How well do first-principles methods describe C3H11IN2 (P21/c)?

Volume: calculated: r2SCAN+rVV10 9.87 Å³/atom | measured: 10.55 Å³/atom (100 K, diffraction)